PET-MAD-S 1.6 (machine-learned potential) predicts that InBr (indium(I) bromide) (Cmcm, no. 63) (under 3 GPa) has a cell volume per atom of 28.5 Å^3/atom. As measured, InBr (Cmcm) at ambient pressure has a volume of 32.67 Å³/atom (diffraction).
DFT (r2SCAN) predicts that half-Heusler titanium cobalt antimonide (-2.4% uniaxial strain parallel to [110]) has a cell volume per atom of 16.5 Å^3/atom.
GFN1-xTB (tight binding) predicts that SiGe<sub>7</sub> (P3m1, no. 156) has a cell volume per atom of 24.0 Å^3/atom.
SevenNet-l3i5 (machine-learned potential) gives Au<sub>2</sub>PbPSb (Amm2, no. 38) (under biaxial strain of +4.5% in the (001) plane) a cell volume per atom of 27.5 Å^3/atom.
PBE+D3(BJ) gives AgSbCl<sub>4</sub> (C2/m, no. 12) (under biaxial strain of +3% in the (100) plane) a cell volume per atom of 27.6 Å^3/atom.
SevenNet-0+D3(BJ) (machine-learned potential) gives InGaSeTe (R3m, no. 160) (under biaxial strain of -1% in the (0001) plane) a cell volume per atom of 28.9 Å^3/atom.
DFT (PBEsol) predicts that GaAl<sub>2</sub>Sb<sub>3</sub> (P3m1, no. 156) (under biaxial strain of +0.8% in the (10-10) plane) has a cell volume per atom of 29.4 Å^3/atom.
DFT (LDA) gives CdSiN<sub>2</sub> (P-6m2, no. 187) a cell volume per atom of 13.8 Å^3/atom.